First-principles data

AlSe in C2/m, sheet, 2 layers by rev-vdW-DF2 -> electron affinity 3.72 eV
hexagonal germanium dioxide, (0001) face, 5.8 Å thick film by LDA -> electron affinity 6.57 eV
MnNiCl4, In substituting for Mn in a sheet, 25% In by GGA-PBEsol -> electron affinity 5.24 eV
w-aluminum nitride, (112̄0) face, 6.3 Å thick film by LDA -> electron affinity 3.39 eV; vs measured: AlN (P63mc): electron affinity = 1.9 eV
orthorhombic germanium monosulfide, two-dimensional (2D) nanosheet, 1-layer by rev-vdW-DF2 -> electron affinity 3.52 eV; vs measured: GeS (Pnma): electron affinity = 4.11 eV (photoemission ionisation energy minus band gap)
iron oxychloride (FeOCl) in Pmmn, two-dimensional (2D) nanosheet, 2 monolayers by LDA+U (remark: not the ground state) -> electron affinity 6.36 eV
BN, neutral N-on-B antisite in a sheet, 32-atom cell by HSE06 (remark: doubtful) -> electron affinity 0.98 eV
AlGa₅P₆ in Cm, (0 1 0) face, 17.5 Å thick film by revPBE+D3(BJ) -> electron affinity 4.14 eV
Ga5P2As3 in Imm2, (100) surface, 7.9 Å film by HSE06@PBE (remark: doubtful: the k-points may have missed a band edge, or a crossing of bands) -> electron affinity 3.73 eV
vacancy-ordered double perovskite Cs2SnCl6 in Fm-3m, (111) surface, 6.0 Å film by PBE+D3 -> electron affinity 4.02 eV
YScN₂ in P4/mmm, (1 1 0) face, 4.7 Å thick film by GGA-PBEsol -> electron affinity 2.57 eV
TiPtSe₂Te₂, two-dimensional (2D) nanosheet by rSCAN (remark: doubtful) -> electron affinity 4.64 eV